{"formula": "LuPd", "sg": "P21/m", "observed": "LuPd (Pm-3m): volume 20.04 Å³/atom (diffraction)", "xc": "SOGGA", "volume per atom [Å³ per atom]": 20.2}
{"formula": "YCoIn2", "sg": "Cmcm", "xc": "DFT-HSE06", "volume per atom [Å³ per atom]": 20.4}
{"formula": "ReSn₄ intermetallic", "sg": "No. 139", "xc": "DFT-PBEsol", "volume per atom [Å³ per atom]": 24.6}
{"formula": "LiAlSn2O6", "sg": "R3", "xc": "DFT-PBEsol", "volume per atom [Å³ per atom]": 10.6}
{"formula": "LaGa3Al", "sg": "I4mm", "xc": "DFT (LDA)", "volume per atom [Å³ per atom]": 19.7}
{"formula": "cobalt gallium germanide (Co₂GaGe₂)", "sg": "No. 164", "xc": "DFT (LDA)", "volume per atom [Å³ per atom]": 13.0}
{"formula": "SnGeSi", "sg": "No. 44", "xc": "vdW-DF-cx", "volume per atom [Å³ per atom]": 20.3}
{"formula": "Pd3Mg", "sg": "I4/mmm", "xc": "DFT-r2SCAN", "volume per atom [Å³ per atom]": 15.2}
{"formula": "cesium potassium calcium hydride (CsKCaH₄)", "sg": "No. 107", "xc": "DFT-PBEsol", "volume per atom [Å³ per atom]": 20.8}
{"formula": "CsBiSTe", "sg": "No. 160", "xc": "DFT-r2SCAN", "volume per atom [Å³ per atom]": 35.8}
{"formula": "CdI2-type silicon disulfide", "sg": "No. 164", "observed": "SiS2 (I-42d): volume 21.34 Å³/atom (diffraction)", "xc": "HSE06+D3", "volume per atom [Å³ per atom]": 18.3}
{"formula": "Rh5Zn", "sg": "P4/mmm", "case": "+0.8% biaxial strain in the (001) plane", "xc": "DFT-HSE06", "volume per atom [Å³ per atom]": 13.6}
{"formula": "SnGeO₂", "sg": "No. 99", "xc": "rVV10", "volume per atom [Å³ per atom]": 16.8}
{"formula": "Zn₂STe", "sg": "No. 160", "xc": "DFT-PBEsol", "volume per atom [Å³ per atom]": 23.4}
{"formula": "zinc vanadium oxide (Zn₂VO₄)", "sg": "No. 12", "xc": "DFT-HSE06", "volume per atom [Å³ per atom]": 11.3}
{"formula": "Pb₂GeSi₅", "sg": "No. 156", "xc": "r²SCAN-L", "volume per atom [Å³ per atom]": 25.0}